Computed values

Mg2Cd2SSe3 (space group P3m1, No. 156)
functional: GGA-PBEsol
me*: 0.14 m₀

TaW2Ga (space group P4/mmm, No. 123)
functional: GGA-PBEsol
Debye temperature ΘD from the average sound velocity: 331.0 K

NaGaS2 (space group I4/mcm, No. 140)
functional: HSE
me*: 0.26 m₀

La2SSeH2 (space group P-3m1, No. 164), cell parameters taken from Y2SSeH2
functional: HISS+SOC
calculated bandgap energy: 3.3 eV

PbScO2F (space group P21/m)
functional: r2SCANh
V/N: 15 A^3/atom

BaAlGaPo4 (space group I222, No. 23)
functional: r²SCAN
V/N: 39 A^3/atom

Cd2MgSeTe2 (space group Imm2)
functional: PET-OMAD-S (machine-learned potential)
lowest ω_opt(Γ) (< 0 if imaginary): 34.23 1/cm
directionally averaged lattice thermal conductivity κL at room temperature: 3.672 W/mK
isotropic average of the lattice thermal conductivity tensor at room temperature in the absence of isotopic disorder: 3.732 W/mK

PdPt7In4 (space group P-1, No. 2)
functional: r²SCAN
density of electronic states g(E) within roughly 0.4 eV on either side of the Fermi level: 0.348 states/eV per atom
ω_max(Γ) of the simulation cell: 186.4 1/cm
mixing energy relative to Pd2In and Pt2In in the C2/m structure: -11.65 meV atom⁻¹

NbAlCo4 (space group F-43m, No. 216)
functional: r²SCAN
mass density: 8.290 g/cm³
mean nearest-neighbour distance: 2.445 angstrom
unit cell dimension a: 6.580 angstrom
⟨d⟩ from the Al site to its 16 NNs: 2.756 angstrom

In2GaAlSb3As (space group P1, No. 1), -2% equibiaxial strain in (001)
functional: GGA-PBEsol
calculated bandgap energy: 0.2 eV

K3EuBi2S6 (space group C2/m, No. 12)
functional: HSE
remark: doubtful
calculated bandgap energy: 0.9 eV

hafnium germanate (HfGeO4) (space group C2/m, No. 12)
functional: r²SCAN
lowest ω_opt(Γ) (< 0 if imaginary): 79.59 1/cm

In4AlSb2P3 (space group Cm, No. 8)
functional: LDA
mixing energy relative to In4AlSb5 and In4AlP5 in the Imm2 structure: 32.08 meV atom⁻¹

CdHgO2 (space group R-3m)
functional: HSE
calculated bandgap energy: 1.8 eV

ScAl2N3 (space group P-6m2, No. 187), ε = +1.5% along [1-100], all other strain components zero
functional: GGA-PBEsol
ΔE vs. the undeformed cell: 1.995 meV atom⁻¹
longitudinal stress in uniaxial tension (+) or compression (−): 4.060 GPa

MgCu4Zn2Ga (space group P4/mmm, No. 123)
functional: MACE-MPA-0 (machine-learned potential)
lowest ω_opt(Γ) (< 0 if imaginary): 45.40 1/cm

Ga5AlN4P2 (space group P3m1, No. 156)
functional: PET-MAD-S 1.6 (machine-learned potential)
heat of formation: -0.5 eV atom⁻¹

sodium dihydrogen phosphide (NaPH2) (space group Imm2, No. 44)
functional: DD-RSH-CAM
calculated bandgap energy: 3.5 eV

Hf2CrMn3 (space group R-3m, No. 166)
functional: TASK
density of electronic states g(E) within roughly 0.2 eV on either side of the Fermi level: 0.872 states/eV per atom
spin polarisation near the Fermi level: -8.98 %
largest on-site spin moment: 3.381 Bohr magnetons

MoV2N (space group C2/m, No. 12)
functional: GGA-PBEsol
lowest ω_opt(Γ) (< 0 if imaginary): 181.6 1/cm
λep: 0.643
average distance an electron travels between collisions at room temperature: 3.307 nm

VMo7 (space group P4/mmm, No. 123)
functional: HISS+SOC
calculated bandgap energy: 0.0 eV

CuSiO3 (space group Pmma), +3% uniaxial strain along [010], other dimensions held
functional: HSE06+D3(BJ)
remark: not the ground state
total magnetic moment per atom: 0.2 μ_B/atom

Sr2CuO3 (space group Immm), +2% uniaxial strain along [001], other dimensions held
functional: r²SCAN
calculated bandgap energy: 0.0 eV
lab value: unstrained Sr2CuO3 (single-chain cuprate, Immm): band gap 1.5 eV

mercuric sulfide (HgS) (space group P42/mnm, No. 136)
functional: r2SCAN+D3(BJ)-ATM
heat of formation: -0.2 eV atom⁻¹
lab value: HgS (α (cinnabar), P3121): formation enthalpy -0.302 eV/atom (298 K)